DFT results

At the r2SCAN+SOC level, the hafnium zirconium oxide Hf2Zr2O (P4/mmm, #123) shows a density of states N(E) averaged over approximately E_F ± 0.4 eV of 0.715 states/eV per atom.

At the PBEsol+DMFT level, the iron cobalt silicide FeCoSi (Pnma, #62) shows a max. long-lived d moment (PM state) of 0.804 μB and an instantaneous d-shell moment (maximum over sites) of 1.859 μB.

According to PBEsol+DMFT, Rh4Fe (I4/mmm) has a max. long-lived d moment (PM state) of 2.051 μB and an instantaneous d-shell moment (maximum over sites) of 2.557 μB.

According to DFT (r2SCAN), Cl substituting for S (site 4 of 4) in a sheet of Hf3TiS4Se4 (1 in 12) has a vacuum work function of 5.2 eV.

According to hybrid DFT (HSE06), the (11-20) face of intermetallic MnRh3Ga2 (P-3m1, #164) (film thickness 4.2 Å) (remark: doubtful: it includes the strain energy of another functional's geometry) has a surface energy σ of 1.9 J/m^2.

At the HISS level, the (010) face of Cs2PbSbH (P21/m, #11) (film thickness 11.6 Å) shows a VBM depth below vacuum of 2.8 eV.

According to PET-OMat-S (machine-learned potential), a P_Te center (site 1 of 2) in Hf5S2Se6Te2 (P3m1, #156) (1 out of 6) (remark: doubtful: it includes the strain energy of another functional's geometry) has a substitution energy of 0.9 eV.

According to GW (G0W0 from HSE06), a Sc_Ga center in rhombohedral LaGaO3 (R-3c, #167) (1 out of 6) has a theoretical max. energy gap near E_F of 6.438 eV and a theoretical energy gap between occupied and unoccupied states of 6.438 eV. Measurements on undoped LaGaO3 (Pnma) find a band gap of 4.4 eV.

According to hybrid DFT (HSE06), the (100) surface of Fe8Sn (I4/mmm) (11.3 Å film) has a density of states N(E) averaged over approximately E_F ± 0.2 eV of 0.308 states/eV per atom, a spin polarisation of the electronic states near the Fermi level of -30.12 % and a largest single-site spin moment (m_max) of 3.319 μB.

According to TASK, a two-dimensional structure of aluminum selenide Al2Se5 (C2/m, #12) (2-layer) has an electron affinity (EA) of 3.5 eV.

According to DFT-PBEsol, the strontium zinc phosphide SrZn2P2 (I4/mmm, #139) has a shear modulus (VRH average) of 22.95 GPa, an aggregate Young's modulus Y (VRH) of 61.46 GPa, a C11 of 153.6 GPa, a C12 of 18.36 GPa, a C13 of 32.74 GPa and a C33 of 103.4 GPa.

According to hybrid DFT (HSE06), the (10-10) face of magnesium lanthanum palladium germanide MgLaPd2Ge2 (P-3m1, #164) (film thickness 7.5 Å) has a theoretical band-gap energy of 0.0 eV.

According to MACE-MPA-0 (machine-learned potential), the (001) face of chromium tin sulfide Cr4SnS8 (F-43m, #216) (film thickness 15.0 Å) has a surface energy σ of 0.3 J/m^2.

At the DFT-PBEsol level, a Pd_Si center (site 1 of 4) in 8H-SiC (dopant: Pd, 3.12%) (remark: doubtful: the moment doesn't fit the electron count, so bands are partly filled on this k-mesh) shows a theoretical max. energy gap near E_F of 0.252 eV and a theoretical energy gap between occupied and unoccupied states of 0.000 eV. In experiments on undoped SiC (8H, P63mc), the band gap is 2.86 eV (indirect, exciton gap).

According to MACE-MPA-0 (machine-learned potential), the yttrium scandium antimonide YScSb (P4/nmm, #129) has an atomic volume of 26 A^3/atom.

According to hybrid DFT (HSE06), the (001) face of pyrite-type GeN2 (film thickness 7.0 Å) has a theoretical direct gap E_g,dir of 2.847 eV.